DFT results

[r2SCAN] Heusler Fe2TiSn: shear modulus = 74 GPa, Young's modulus = 187 GPa
[r2SCAN] K2 O7 Si2 Sr2 [P-31m, #162]: shear modulus = 39 GPa, Young's modulus = 102 GPa
[r2SCAN] hcp Zn [P63/mmc], no spin: shear modulus = 43.5 GPa, Young's modulus = 110 GPa [expt.: Zn (P63/mmc): shear modulus = 39.4 GPa (polycrystal, 298 K), Young's modulus = 105 GPa (298 K)]
[r2SCAN] Te1 Zn1 [F-43m, #216]: shear modulus = 25 GPa, Young's modulus = 65 GPa [expt.: shear modulus = 23.4 GPa, Young's modulus = 61.1 GPa]
[r²SCAN+U] Magnéli phase V8O15: shear modulus = 102 GPa, Young's modulus = 263 GPa
[r2SCAN] Bi1 O2 Ti2 [I4/mmm, #139]: shear modulus = 47 GPa, Young's modulus = 119 GPa
[r2SCAN] S2 Te1 Zn3 [Cc, #9]: shear modulus = 32 GPa, Young's modulus = 82 GPa
[r²SCAN+rVV10] Ca1 Cd1 Hg2 [Fm-3m, #225]: shear modulus = 15 GPa, Young's modulus = 40 GPa